CsTi2OTe2 (space group P4/mmm) by PBEsol => net magnetic moment 0.00 μB/atom
AlMo3Si2(NH)2(OH)N6 (space group Cm), (010) surface by r2SCAN+D4 => ionization energy 4.86 eV
Gd2MgNiO6 (space group P21/c) by r2SCAN => formation energy -2.79 eV/atom
tetragonal ordered In0.25Ga0.75N (space group I-42m, no. 121) by HSE06 => calculated least direct gap 2.14 eV, calculated band gap with spin-orbit coupling 2.13 eV; vs lab value: In0.25Ga0.75N (alloy, wurtzite, P63mc): band gap 2.71 eV (film, spectroscopic ellipsometry)
cubic Ag2S (space group Pn-3m, no. 224), (221) slab by r2SCAN => surface energy 0.25 J/m2
monoclinic HgCu2SiTe3S (space group Cm, no. 8) by HSE06 with spin-orbit coupling where it matters, at 300 K => density-of-states mass of the holes in HSE06 0.35 mₑ
monoclinic Cu13Se2S5 (space group P21, no. 4) by r2SCAN => formation energy -0.19 eV/atom
NaNi2CoO6 (space group Cm) by r2SCAN+U+rVV10 => shear modulus 44 GPa, Young's modulus 113 GPa